Calculated properties

orthorhombic In3Al2AsSb4 (Imm2) was studied in mTASK, where its calculated band gap equals 1.08 eV.

Within RPA@r²SCAN, cubic PtCuGaZn (F-43m) is found to have an energy of formation of -0.40 eV per atom.

Within HSE06, monoclinic Cu2In2Te3S (C2) is found to have a calculated band gap of 1.02 eV.

Within rev-vdW-DF2, trigonal Ta2Mo2S7Te (P3m1) (+1% uniaxial strain along [1-100], other dimensions held) is found to have a density of states within about 0.4 eV of the Fermi level of 0.370 states/eV per atom, an energy relative to the unstrained cell of 1.103 meV/atom and a uniaxial stress, positive in tension of 1.868 GPa.

Within SCAN, AgHgSI (Pmma) (+0.8% biaxial strain in the (001) plane) is found to have a volume of 29.6 Å³ per atom. Measurements on unstrained AgHgSI (Pmma) find a volume of 29.06 Å³/atom (diffraction).

Within GFN1-xTB (tight binding), rhombohedral InGa2BP4 (R3m) is found to have a shear modulus (Hill average) of 33.76 GPa, a Young's modulus (Hill average) of 89.31 GPa, an elastic constant C11 of 119.8 GPa, an elastic constant C12 of 65.22 GPa, an elastic constant C13 of 53.75 GPa and an elastic constant C33 of 177.1 GPa.

monoclinic MgTiVO4 (Cm) was studied in EV93 (remark: not the ground state), where its calculated band gap equals 0.00 eV.

trigonal Co2AgAl3 (P3m1) (on the lattice of Co2CuAl3) was studied in LDA, where its calculated band gap equals 0.00 eV.

tetragonal BaCdO2 (P4/mmm) was studied in OFR2, where its volume equals 17.1 Å³ per atom. In experiments on BaCdO2 (Pnma), the volume is 16.86 Å³/atom (diffraction).

monoclinic C10H4Br2N4S4 (P21/c) (at 4 GPa) was studied in r²SCAN+D3(BJ), where its volume equals 12.6 Å³ per atom. Measurements on C10H4Br2N4S4 (P21/c) at ambient pressure find a volume of 15.41 Å³/atom (296 K, diffraction).

Within HSE06, hexagonal Hf3Pd2Sn3 (P-62m) is found to have a volume of 20.4 Å³ per atom.

Within r2SCAN, orthorhombic LiCa5Hg5Sn (Imm2) (on the lattice of LiCa5Zn5Sn) is found to have a mean distance to the nearest neighbour of 3.005 Å and a mean distance from the Hg site to its first shell of neighbours of 3.213 Å.